Lu4Pd3 (space group I4/mmm), compare: mixture | LDA against the same mixture | E(compound) − E(competing-phase mixture) in DFT-LDA: 49 meV/atom
antimony(III) selenide (Sb$_{2}$Se$_{3}$) (space group P2$_{1}$/c) | r²SCAN+rVV10 | net magnetic moment μ: 0.0 μB per atom
ZrHf$_{3}$CsN$_{5}$ (0001) (space group P6$_{3}$mc), a different cut | r²SCAN+rVV10 | surface formation energy: 1.4 J/m^2
CaSiSe$_{3}$ (space group P2$_{1}$/c) | r²SCAN+rVV10 | formation energy per atom: -1.2 eV/atom
ZnTe:P (N_P = 10^17 cm⁻³, T$_{growth}$ = 700 °C, anion share = 0.5) | Our DFT code (r²SCAN) (remark: an upper limit) | log10 of the compensating charge concentration in cm⁻³: 12
Pt overlayer on Ru(0001) at a temperature of 300 °C and a pressure of 10000 Pa | RPBE (remark: counted from water less hydrogen) | O adsorbate energy: 2.26 eV
HgCuIO$_{6}$ (100) (space group C2/m) | r²SCAN+rVV10 | surface formation energy: 0.2 J/m^2
LaIrSn (space group P-62m), (10-10) surface | DFT-PBE | surface formation energy: 1.0 J/m^2
Pt$_{5}$IrHf$_{2}$ (10-10) (space group P-62m) | DFT-r2SCAN | surface formation energy: 2.4 J/m^2
CrB-type IrTh | DFT-r2SCAN | density ρ: 15.02 g cm⁻³ | ΔE vs. competing phases: -181 meV/atom | E$_{coh}$ per atom: 7.62 eV/atom | electronic density of states at the Fermi level N(E$_{F}$): 0.59 per eV per atom
ScPS (space group Cmcm) | DFT-r2SCAN | formation energy per atom: -1.5 eV/atom
Se in Al39Ga9N48 at +1% strain | HSE (32% exact exchange) | ΔE$_{mix}$ (unstrained binary reference): 4 meV per cation
threefold-coordinated oxygen vacancy adjacent to Sc and Sr in HfO$_{2}$ at Δμ(O) = −1 eV | Our DFT code (r²SCAN, Freysoldt) | thermodynamic trap depth for the first electron: 0.634 eV | relaxation energy for the first trapped electron: 1.06 eV | E$_{binding}$: 2.95 eV
AuPdSr$_{2}$ (211) (space group Fm-3m) | DFT-r2SCAN | surface formation energy: 0.6 J/m^2
aluminium antimonate (AlSbO$_{4}$) (space group P2/c), (11-1) slab | r²SCAN+rVV10 | surface formation energy: 1.7 J/m^2
HfZrSe (space group P4/nmm), (001) surface | r²SCAN+rVV10 | surface formation energy: 0.4 J/m^2
K2NiF6 (space group Fm-3m) | DFT-r2SCAN | density ρ: 3.21 g cm⁻³ | E$_{coh}$ per atom: 3.79 eV/atom
HgBiO$_{2}$Cl (space group R-3m) | r²SCAN+rVV10 | formation energy per atom: -0.9 eV/atom
SrAl4 (space group I4/mmm) | r²SCAN+rVV10 | net magnetic moment μ: 0.0 μB per atom
orthorhombic barium difluoride (space group Pnma) | DFT-r2SCAN | theoretical band-gap energy: 7.8 eV [experiment: BaF2 (Fm-3m): band gap = 10.5 eV]
Sn$_{2}$Pt$_{2}$Y (space group P-3m1) | DFT-r2SCAN | net magnetic moment μ: 0.0 μB per atom
calcite-type indium orthoborate, N$_{\mathrm{O}}$ | DFT-HSE06 | donor level below the CBM (HSE06): 4.70 eV
TiN on nitride planes Al·Al·Al·Al·Al·Al·Al on GaN at +0% strain, In in channel plane 2 | Our DFT code (PBE) (remark: planes in order from the GaN) | n$_{s}$: 11.7 10¹²/cm² | average barrier height: 1.80 eV | smallest out-of-plane buckling of a nitride atomic layer: 0.58 angstrom | depth of the electron gas: 3.90 angstrom
Cu2O, doped with 10^15 cm⁻³ Na, grown at 520 °C with anion share 1 and 10^0 bar of hydrogen, annealed at 500 °C | VASP (PBEsol) (remark: hydrogen from H2 or its compound with the anion, whichever gives it the lower chemical potential) | acceptor level measured from the valence-band edge: 0.145 eV | log10 of the compensating charge concentration in cm⁻³: 13.75
Hg$_{2}$AsCl$_{2}$ (space group P2$_{1}$/c) | DFT-r2SCAN | net magnetic moment μ: 0.0 μB per atom
Cu$_{3}$Mo$_{2}$NbTi$_{2}$ (space group P4/mmm) | DFT-r2SCAN | density ρ: 8.10 g cm⁻³ | ΔE vs. competing phases: 47 meV/atom | E$_{coh}$ per atom: 4.93 eV/atom | electronic density of states at the Fermi level N(E$_{F}$): 0.49 per eV per atom
AcTe (space group Pm-3m) | DFT-PBE | formation energy per atom: -1.4 eV/atom
Chevrel-phase Mo$_{6}$TlS$_{8}$ | DFT-r2SCAN | average volume per atom: 20 Å^3/atom
Yb$_{3}$Si$_{5}$ (11-20) (space group P-62m) | r²SCAN+rVV10 | surface formation energy: 1.3 J/m^2
Ir$_{3}$Zr$_{5}$Si (10-10) (space group P6$_{3}$/mcm) | DFT-r2SCAN | surface formation energy: 1.7 J/m^2
PaTh$_{3}$ (100) (space group Pm-3m) | DFT-PBE | surface formation energy: 1.3 J/m^2
In$_{2}$AsP (1 µm, 2e15 cm⁻³ doping) | DFT-PBEsol | excess energy over the binary phases: 5.9 meV/atom